DFT results

[SevenNet-l3i5 (machine-learned potential)] Mn2RuInN (P4/mmm): volume = 13.1 Å³ per atom
[hybrid DFT (HSE06)] GeSe (P63/mmc): volume = 22.5 Å³ per atom [observed: GeSe (Pnma): volume = 22.57 Å³/atom (diffraction)]